First-principles data

A neutral Ga-on-Sc antisite defect (Ga_Sc) in rhombohedral ScGaO3 (space group R32) (40-atom cell, from the pure elements) was studied in DFT-PBEsol, where its formation enthalpy equals 4.07 eV.
half-Heusler PtTiGe was studied in DFT-PBEsol (remark: doubtful), where its εs equals 24.1.
The (010) surface of W2GeSi3 (space group Amm2) (6.9 Å film) was studied in DFT-PBE (remark: doubtful), where its D(E) averaged from about 0.2 eV below to about 0.2 eV above EF equals 0.647 states/eV per atom.
Within DFT-PBEsol, the (11-20) surface of Ga3As2Sb (space group P3m1) (4.1 Å film) is found to have a surface energy of 0.49 J/m².
Within PBEsol+D3(BJ), the (110) surface of fluorite-type Al2Cu (space group Fm-3m) (6.1 Å film) is found to have a D(E) averaged from about 0.2 eV below to about 0.2 eV above EF of 0.429 states/eV per atom.
Within DFT (LDA), CrB-type zirconium monosilicide is found to have a D(E) averaged from about 0.2 eV below to about 0.2 eV above EF of 0.273 states/eV per atom.
Ni3Fe (space group I4/mmm) was studied in DFT-PBEsol, where its D(E) averaged from about 0.2 eV below to about 0.2 eV above EF equals 0.985 states/eV per atom, its average Fermi velocity equals 2.447 10⁵ m/s, its spin polarization near the Fermi level equals -67.33 % and its maximum spin magnetic moment on a single atom equals 2.747 Bohr magnetons. In experiments on Ni3Fe (Cu3Au type, Pm-3m), the ordered moment is 2.99 μB (for Fe, ordered state).
Within DFT-r2SCAN, orthorhombic Ge2SSe (space group Pmc2_1) is found to have a theoretical minimum direct energy gap of 1.102 eV. Experimentally, Ge2SSe (alloy, Pnma) has a smallest direct gap of 1.38 eV (polarised absorption and photoreflectance).
Within DFT-r2SCAN, a (110) slab of tetragonal NbTaC2 (space group P4/mmm) (4.4 Å film) (remark: doubtful) is found to have a D(E) averaged from about 0.2 eV below to about 0.2 eV above EF of 0.366 states/eV per atom.
A 2D slab of β-vanadium(V) oxide (space group P2_1/m) (2 layers) was studied in rev-vdW-DF2, where its CBM depth below vacuum equals 7.52 eV. Experiment gives V2O5 (Pmmn) an electron affinity of 6.46 eV.
Within DFT-PBE, a (101) slab of tetragonal InCu2La2 (space group P4/mbm) (7.1 Å film) is found to have a D(E) averaged from about 0.2 eV below to about 0.2 eV above EF of 0.929 states/eV per atom.
monoclinic CuAl (space group P2_1/m) was studied in DFT-PBEsol, where its unit-cell parameter a equals 6.211 Å, its b equals 2.708 Å, its c equals 6.773 Å, its crystal density equals 5.538 g/cm^3, its average nearest-neighbour interatomic distance equals 2.510 Å and its β (conventional cell) equals 107.6 deg. Experiment gives CuAl (η, C2/m) a density of 5.31 g/cm³.
Within DFT-r2SCAN, a neutral Zn vacancy (V_Zn) in cubic barium zinc tungstate (space group Fm-3m) (40-atom cell) is found to have a maximum spin magnetic moment on a single atom of 0.168 Bohr magnetons.
A neutral Zn vacancy (V_Zn) (site 3 of 4) in monoclinic Zn4CdMgO6 (space group Cm) (36-atom cell) was studied in DFT-PBE, where its net μ_spin per cell equals 1.909 Bohr magnetons and its maximum spin magnetic moment on a single atom equals 0.268 Bohr magnetons.
Within PET-OMat-S (machine-learned potential), a (010) slab of monoclinic VTi5C6 (space group C2/m) (9.0 Å film) is found to have a surface energy of 3.27 J/m².
Within WC, a (001) slab of fcc nickel (10.6 Å film) is found to have a spin polarization near the Fermi level of -80.76 % and a maximum spin magnetic moment on a single atom of 0.754 Bohr magnetons.
Within DFT-PBE, a (11-20) slab of trigonal AlGaInAs3 (space group P3m1) (8.2 Å film) is found to have an E_vac − E_VBM of 5.06 eV.
Within GFN1-xTB (tight binding), a 2D slab of Ti2SnZrSe8 is found to have a theoretical band gap Eg of 0.00 eV.
monoclinic SnCu2Ag (space group P2_1/m) was studied in DFT-PBE, where its unit-cell parameter a equals 5.004 Å, its b equals 4.490 Å, its c equals 5.801 Å, its crystal density equals 9.015 g/cm^3, its average nearest-neighbour interatomic distance equals 2.682 Å and its β (conventional cell) equals 91.75 deg.
Within MACE-MPA-0 (machine-learned potential), YSc2AlN4 (space group P2/m) is found to have a Debye temperature (elastic) of 757.0 K.
Within DFT-PBEsol, the (100) surface of Ca3Hg2 (space group P4/mbm) (12.6 Å film) is found to have an electron work function of 3.06 eV.
The (110) surface of CsCl-type RuSi (space group Pm-3m) (4.1 Å film) was studied in DFT-PBEsol, where its D(E) averaged from about 0.2 eV below to about 0.2 eV above EF equals 0.788 states/eV per atom.
triclinic Au2Rb2ICl5 (space group P1) was studied in DFT-PBEsol, where its atomic volume equals 30.3 Å3/atom.
A (010) slab of monoclinic Al2GeSiO7 (space group Cm) (3.9 Å film) was studied in DFT-PBE, where its E_vac − E_VBM equals 5.69 eV.
A (11-20) slab of rhombohedral silver chromium disulfide (space group R3m) (5.2 Å film) was studied in DFT-PBE, where its electron work function equals 4.96 eV.
Within PBE0@PBE, zinc-blende germanium carbide is found to have a theoretical band gap Eg of 3.01 eV.
orthorhombic Mo2WTaSi8 (space group Pmmm) was studied in MACE-MPA-0 (machine-learned potential), where its formation energy from the elements equals -0.46 eV per atom.
Within PET-OMAD-S (machine-learned potential), MoP2 (space group C2/m) is found to have a bulk modulus of 179 GPa. In the lab, MoP2 (Cmc21) shows a bulk modulus of 238 GPa (equation-of-state fit to compression data).
The (100) surface of KNi2Se2 (space group I4/mmm) (3.9 Å film) was studied in PET-MAD-S 1.6 (machine-learned potential), where its surface energy equals 0.33 J/m².
Within DFT-PBEsol, a (11-20) slab of rhombohedral cesium hexafluorobismuthate (space group R-3) (12.0 Å film) is found to have an average nearest-neighbour interatomic distance of 2.144 Å, a height difference between the highest and lowest nuclei in the film of 11.24 Å and a minimum nearest-neighbour distance of 2.003 Å.
The (11-20) surface of In2GaAlP4 (space group P3m1) (10.1 Å film) was studied in DFT-PBE, where its surface energy equals 0.54 J/m².
Within LAK, a neutral C interstitial defect (C_i) in hexagonal close-packed osmium (36-atom cell) is found to have a D(E) averaged from about 0.4 eV below to about 0.4 eV above EF of 0.510 states/eV per atom.